yttrium oxyfluoride (C2/c), start: r²SCAN by G₀W₀@r²SCAN => minimum direct band gap Eg (G0W0 on r2SCAN) 7.60 eV, difference between the direct and fundamental band gaps (G0W0 from r2SCAN) 0.06 eV; vs measured: YOF (R-3m): band gap 7.2 eV (powder)
boron nitride (Pm-3n) by G₀W₀@r²SCAN => minimum direct band gap Eg (G0W0 on r2SCAN) 4.27 eV, difference between the direct and fundamental band gaps (G0W0 from r2SCAN) 0.00 eV; vs measured: BN (hexagonal (h-BN), P63/mmc): smallest direct gap 6.45 eV (film, doped, 300 K, photocurrent excitation spectroscopy)
CsSbSe4 (P-1), start: r²SCAN by G₀W₀@r²SCAN => minimum direct band gap Eg (G0W0 on r2SCAN) 2.27 eV, difference between the direct and fundamental band gaps (G0W0 from r2SCAN) 0.23 eV
zinc cyanamide (I-4m2), start: r²SCAN by G₀W₀@r²SCAN => minimum direct band gap Eg (G0W0 on r2SCAN) 5.72 eV, difference between the direct and fundamental band gaps (G0W0 from r2SCAN) 0.62 eV
RbBaP (P4/nmm) by G₀W₀@r²SCAN => minimum direct band gap Eg (G0W0 on r2SCAN) 1.82 eV, difference between the direct and fundamental band gaps (G0W0 from r2SCAN) 0.01 eV
InGeSiP (Pmn21), start: r²SCAN by G₀W₀@r²SCAN => minimum direct band gap Eg (G0W0 on r2SCAN) 1.48 eV, difference between the direct and fundamental band gaps (G0W0 from r2SCAN) 0.00 eV
LiZrPdIn (F-43m), start: r²SCAN by G₀W₀@r²SCAN => minimum direct band gap Eg (G0W0 on r2SCAN) 1.47 eV, difference between the direct and fundamental band gaps (G0W0 from r2SCAN) 0.61 eV
NaNbO2 (P63/mmc), start: r²SCAN by G₀W₀@r²SCAN => minimum direct band gap Eg (G0W0 on r2SCAN) 2.47 eV, difference between the direct and fundamental band gaps (G0W0 from r2SCAN) 0.12 eV
InGaTe5 (I-4), start: r²SCAN by G₀W₀@r²SCAN => minimum direct band gap Eg (G0W0 on r2SCAN) 1.60 eV, difference between the direct and fundamental band gaps (G0W0 from r2SCAN) 0.00 eV
aluminum nitride (P4332) by G₀W₀@r²SCAN => minimum direct band gap Eg (G0W0 on r2SCAN) 2.21 eV, difference between the direct and fundamental band gaps (G0W0 from r2SCAN) 0.00 eV; vs measured: AlN (F-43m): smallest direct gap 5.93 eV (film, spectroscopic ellipsometry)
GeSi2H4 (P21/c), start: r²SCAN by G₀W₀@r²SCAN => minimum direct band gap Eg (G0W0 on r2SCAN) 3.21 eV, difference between the direct and fundamental band gaps (G0W0 from r2SCAN) 0.04 eV